{"compound": "γ-ZrH", "method": "DFT-PBE", "electronic density of states near the Fermi level (within about 0.2 eV) [states/eV per atom]": 0.542, "average v_F [10⁵ m/s]": 3.533}
{"compound": "MnFeTe₂", "space_group": "#164", "method": "DFT-PBEsol", "lattice constant a [Å]": 4.095, "unit cell dimension c [Å]": 5.214, "calculated density [g cm⁻³]": 8.027, "average nearest-neighbor distance [Å]": 2.625, "shortest interatomic distance [Å]": 2.607}
{"compound": "BiSc₂InN₄", "space_group": "#123", "system": "Va_Bi⁰, 32-atom cell, from the pure elements", "method": "SevenNet-0 (machine-learned potential)", "formation enthalpy [eV]": -1.70}
{"compound": "SnGe", "space_group": "F-43m", "system": "(110) surface, 10.8 Å film, hydrogen-capped", "method": "DFT-PBEsol", "electron affinity (EA) [eV]": 3.93}
{"compound": "LaB6", "space_group": "Pm-3m", "system": "Sr substituting for La, 1 in 4", "method": "DFT-r2SCAN", "electronic density of states near the Fermi level (within about 0.4 eV) [states/eV per atom]": 0.114}
{"compound": "MgZn₂Te₃", "space_group": "#44", "system": "Al_Zn, 1 in 10", "method": "WC", "theoretical largest energy gap near the Fermi level [eV]": 1.586, "theoretical HOMO-LUMO gap [eV]": 0.000}
{"compound": "Zn₅HgSe₂Te₄", "space_group": "#156", "method": "DFT-PBE", "lattice constant a [Å]": 4.303, "unit cell dimension c [Å]": 21.34}
{"compound": "Cs₂TiCl₃Br₃(11-20) slab", "space_group": "#160", "system": "11.1 Å film", "method": "DFT-PBEsol", "electron affinity (EA) [eV]": 4.79}
{"compound": "TaNb3O8", "space_group": "Cmmm", "method": "DFT-PBEsol", "electronic density of states near the Fermi level (within about 0.4 eV) [states/eV per atom]": 0.463}
{"compound": "MnPd₄Zn", "space_group": "#11", "system": "Zn_Pd⁰ (next to 1 Mn, 8 Pd and 4 Zn), 24-atom cell", "method": "DFT-PBE", "remark": "not the ground state", "average outward breathing displacement of the defect's nearest neighbours [Å]": -0.009, "maximum atomic displacement in the host lattice [Å]": 0.156}
{"compound": "ordered Cd₀.₅Zn₀.₅O", "space_group": "#156", "system": "Va_Zn⁰ (site 2 of 2), 32-atom cell, from the pure elements", "method": "DFT-PBE", "formation enthalpy [eV]": 5.03}
{"compound": "ordered WSe₁.₂₅Te₀.₇₅", "space_group": "#6", "system": "Va_Te⁰ (site 2 of 3), 24-atom cell, from the pure elements", "method": "PET-MAD-S 1.6 (machine-learned potential)", "remark": "doubtful: it includes the strain energy of another functional's geometry", "formation enthalpy [eV]": 2.55}
{"compound": "fluorite-type LaH₂(111) slab", "system": "9.7 Å film", "method": "DFT-PBEsol", "film thickness (nucleus to nucleus) [Å]": 8.002, "shortest interatomic distance [Å]": 2.314}
{"compound": "K2NiO2", "space_group": "I4/mmm", "system": "Sr substituting for K, under -1% of biaxial strain in the (001) plane, 1 in 10", "method": "DFT-PBEsol", "total magnetization of the cell [Bohr magnetons]": 9, "maximum spin magnetic moment on a single atom [Bohr magnetons]": 1.137}
{"compound": "TiSnS₄", "space_group": "#156", "system": "vanadium dopant on a Sn site, 1 in 4", "method": "PBE0", "maximum spin magnetic moment on a single atom [Bohr magnetons]": 1.230}
{"compound": "NiAs-type CrTe", "method": "DFT-PBEsol", "volume [A^3/atom]": 20.9, "experiment": "volume 21.31 Å³/atom (diffraction)"}
{"compound": "Mg2CaCl6", "space_group": "C2/m", "method": "DFT-HSE06", "theoretical minimum vertical band gap [eV]": 6.545}
{"compound": "YAlO₃(11-20) slab", "space_group": "#167", "system": "10.5 Å film", "method": "DFT-r2SCAN", "VBM depth below vacuum [eV]": 6.82}
{"compound": "ZrNbCN", "space_group": "P4/mmm", "system": "(110) surface, 4.6 Å film", "method": "DFT-PBE", "electronic density of states near the Fermi level (within about 0.2 eV) [states/eV per atom]": 0.431}
{"compound": "Hf₃Ge₂(100) slab", "space_group": "#127", "system": "3.5 Å film", "method": "DFT-PBEsol", "electron work function [eV]": 3.96}
{"compound": "ordered Sn₀.₁₂₅Si₀.₃₇₅Ge₀.₅", "space_group": "#215", "system": "Al_Sn, 1 in 4", "method": "DFT-PBEsol", "theoretical largest energy gap near the Fermi level [eV]": 0.252, "theoretical HOMO-LUMO gap [eV]": 0.000}
{"compound": "eta2-AlCu", "space_group": "C2/m", "system": "(100) surface, 15.9 Å film", "method": "DFT-PBE", "electronic density of states near the Fermi level (within about 0.2 eV) [states/eV per atom]": 0.261}
{"compound": "ordered Cd₀.₂₅Mg₀.₅Zn₀.₂₅Se", "space_group": "#111", "method": "DFT-PBE", "calculated density [g cm⁻³]": 4.211, "average nearest-neighbor distance [Å]": 2.549, "lattice constant a [Å]": 5.994, "unit cell dimension c [Å]": 5.951, "mean bond length at the Zn site for 4-fold coordination [Å]": 2.506, "mean bond length at the Mg site for 4-fold coordination [Å]": 2.592}
{"compound": "Hf₂NbN₃(001) slab", "space_group": "#71", "system": "4.7 Å film", "method": "DFT-PBE", "electron work function [eV]": 3.22}
{"compound": "SnSi₃CGe₃", "space_group": "#38", "method": "PBE+D3(BJ)", "theoretical E_gap [eV]": 0.00}
{"compound": "ordered CaSn₀.₅Ge₀.₅", "space_group": "#38", "method": "DFT-r2SCAN", "lattice constant a [Å]": 4.188, "lattice parameter b [Å]": 4.716, "unit cell dimension c [Å]": 11.18}
{"compound": "InI", "system": "(001) film, about 12 Å thick", "method": "HSEsol", "theoretical minimum vertical band gap [eV]": 1.954}
{"compound": "CoCu₂", "space_group": "#139", "method": "DFT-PBEsol", "volume [A^3/atom]": 11.0}
{"compound": "NiS", "space_group": "Fm-3m", "system": "(110) surface, 13.2 Å film", "method": "DFT-r2SCAN", "electron work function [eV]": 4.99}
{"compound": "CuAl2-type Zr₂Fe", "system": "Mn_Fe, 1 in 8", "method": "DFT-r2SCAN", "electronic density of states near the Fermi level (within about 0.4 eV) [states/eV per atom]": 1.011}
{"compound": "ordered Hf₀.₁₂₅Zr₀.₈₇₅N", "space_group": "#12", "system": "Va_Zr⁰ (site 1 of 4), 32-atom cell", "method": "DFT-r2SCAN", "electronic density of states near the Fermi level (within about 0.4 eV) [states/eV per atom]": 0.264}
{"compound": "SrCu2Sb2", "space_group": "P4/nmm", "method": "PET-OMat-S (machine-learned potential)", "ΔH_f [eV/atom]": -0.43}